DFT results

Formula; Space group; System; Functional; Remark; Mean atomic volume [A^3/atom]; experiment
Si7C; P3m1, trigonal; uniaxial [11-20] strain of +0.8%; PET-MAD-S 1.6 (machine-learned potential); -; 18; -
In3GaSe4; I-42m; -; MACE-MPA-0 (machine-learned potential); -; 28; -
In3GaP4; P-43m; -; r2SCAN; -; 24; -
ordered W0.5Mo0.5; Amm2, orthorhombic; -; PET-OMat-S (machine-learned potential); -; 16; -
HfNbTi2O8; Pmmm, orthorhombic; ε_biax = -2.4% in the (001) plane; PBEsol; -; 11; -
SiO2; Fddd; -; optB86b-vdW; -; 14; SiO2 (P3121): volume 12.62 Å³/atom (diffraction)
α-sodium disulfide; -; -; PBE; -; 23; NaS (R-3m): volume 26.23 Å³/atom (diffraction)
BiInGa2O6; P-3m1, trigonal; -; PBEsol; -; 12; -
PdNi7Si8; Cm, monoclinic; ε_biax = -1% in the (001) plane; MACE-MPA-0 (machine-learned potential); -; 12; -
Gd2MnFeSi2; P-4m2; -; PBEsol; -; 18; -
Mo3VS8; Pmm2, orthorhombic; -; GFN1-xTB (tight binding); doubtful: it relaxed to a cell whose proportions differ from the given one's by over 8%; 17; -
Y2ScGaN4; P4mm; -; PBEsol; -; 13; -
Cd3Ga; R-3m, rhombohedral; -; PBE; -; 22; -
CoAu2Cu; C2/m, monoclinic; under 3 GPa; PBEsol; -; 14; -
Mg6ZnO7; R-3m, rhombohedral; uniaxial [11-20] strain of +2%; MACE-MPA-0 (machine-learned potential); -; 10; -
HfSnC2O8; I-4m2, tetragonal; under 1.5 GPa; PBEsol; -; 9; -
BaTiO3; Amm2; +1.2% biaxial strain in the (001) plane; rigid-ion Morse (force field); doubtful; 13; unstrained BaTiO3 (Amm2): volume 12.85 Å³/atom (diffraction)
RhCo; P-6m2; -1.2% biaxial strain in the (10-10) plane; PBEsol; -; 12; -
Ni7Si4; P-6m2, hexagonal; ε_biax = +1% in the (0001) plane; PBEsol; -; 11; -
Nb; Im-3m; -; r2SCAN; -; 18; volume 17.98 Å³/atom (diffraction)
Sr2TiNbO6; P4/mmm; -1% biaxial strain in the (001) plane; PET-OMat-S (machine-learned potential); -; 13; -
ordered Ge1.5Si1.5N4; P-6, hexagonal; -; PBE; -; 12; -
Ba2InSbO6; P4/mmm, tetragonal; -; MACE-MPA-0+D3(BJ) (machine-learned potential); -; 15; -
CaGa4O7; C2/c, monoclinic; ε_biax = -1% in the (001) plane; PET-OMAD-S+D3(BJ) (machine-learned potential); -; 13; unstrained CaGa4O7 (C2/c): volume 13.36 Å³/atom (diffraction)